Computed values

Compound & Symmetry & Functional & Average volume per atom [Å^3/atom] & measured \\
\hline
N$_5$ScSi$_3$ & P2$_1$/m & r2SCAN & 11 & - \\
V2O5 & C2/m & r2SCAN+rVV10 & 12 & volume 12.42 Å³/atom (diffraction) \\
AgCa$_2$Ni & P2/m & r2SCAN & 26 & - \\
Hf2Mn3Co & R-3m & r2SCAN & 15 & - \\
O$_2$SrY & P$\bar{1}$ & r2SCAN & 20 & - \\
Sr7LaTi2V6O24 & Amm2 & r2SCAN & 12 & - \\
Cu$_2$LaPd & Pmma & r2SCAN+rVV10 & 18 & - \\
K$_7$SbTe$_{13}$Ti$_7$ & P1 & r2SCAN & 31 & - \\
Co$_3$Mn & Immm & r2SCAN & 12 & - \\
SrMgIn2O5 & P21/m & r2SCAN & 13 & - \\
FeO$_5$PZn & C2/c & r2SCAN+U & 11 & - \\
triclinic Ag5 N1 O1 P1 Sb1 & P$\bar{1}$ & r2SCAN+rVV10 & 17 & - \\
O$_5$Sr$_3$Zr & Pmc2$_1$ & r2SCAN & 16 & - \\
AgZrO3 & Pc & r2SCAN & 13 & - \\
CaGe$_2$Se$_4$Sn & P4/mmm & r2SCAN+rVV10 & 24 & - \\
CoF$_3$O$_2$Sn$_2$ & P2$_1$/c & r2SCAN+U+rVV10 & 15 & - \\